DFT results

Task: estimate the GGA-PBEsol result for Ta2NbAl9 (space group Fmmm).
Answer: volume per atom 16 Å³ per atom

Task: estimate the r²SCAN result for wurtzite MgTe (+1.5% isotropic strain within the (0001) plane).
Answer: strain-induced change in total energy 3.115 meV per atom and average in-plane stress (tensile positive) 0.976 GPa

Task: estimate the PBEsol+D3(BJ) result for Li2AgSbS4 (space group I-42m).
Answer: volume per atom 21 Å³ per atom

Q: What does r²SCAN give for Mo3Ni (space group Cmmm)?
A: The lattice parameter along the a axis is 3.228 Å, the lattice constant b is 4.223 Å, the lattice constant c is 8.421 Å, the mass density is 10.03 g/cm³ and the average nearest-neighbor distance ⟨dNN⟩ is 2.567 Å.

Task: estimate the EAM (force field) result for Ti6CuPd (space group Pm-3).
Answer: polycrystalline longitudinal elastic wave velocity vl 4.937 km s⁻¹, polycrystalline transverse sound velocity 1.993 km s⁻¹ and Debye characteristic temperature from elastic data 260.9 K

In the lab, unstrained ZrGe (Pnma) shows a band gap of 0 eV (metallic, no gap).
Task: estimate the DFT-LDA result for ZrGe (space group Cmcm) (-1.5% isotropic strain within the (001) plane).
Answer: computed electronic band gap 0.0 eV

In the lab, Pt3Sn (Pm-3m) shows a formation enthalpy of -200 kJ/mol (give or take 0.022, at 298 K, by direct calorimetry).
Q: What does LAK give for L12 Pt3Sn (space group Pm-3m)?
A: The enthalpy of formation is -0.3 eV atom⁻¹.

Task: estimate the r²SCAN result for Sn2TiO4 (space group P-3m1).
Answer: effective mass of electrons 1.84 m₀

Q: What does GGA-PBEsol give for Ni2AuAg (space group Fm-3m) (at the lattice parameters of Ni2AuSn)?
A: The computed electronic band gap is 0.0 eV.

Task: estimate the HSE result for CsRbAg2BrCl3 (space group Cm).
Answer: computed min. direct gap 3.686 eV

Task: estimate the r²SCAN result for CdZn3S4 (space group R3m) (at 1.5 GPa).
Answer: lowest optical phonon frequency at Γ (imaginary shown as negative) 39.42 cm-1, ε∞ (isotropic average) 5.458, long-wavelength index of refraction (isotropic average) 2.336 and Δn (ne − no) 0.044

Q: What does GGA-PBEsol give for TiMoSiC3 (space group P3m1)?
A: The density of states N(E) averaged over approximately EF ± 0.4 eV is 0.215 states/eV per atom, the Voigt–Reuss–Hill shear modulus is 60.65 GPa, the Hill-averaged Young's modulus is 165.3 GPa, the elastic stiffness coefficient c11 is 295.4 GPa, the elastic stiffness coefficient c12 is 152.8 GPa and the elastic stiffness coefficient c13 is 168.9 GPa.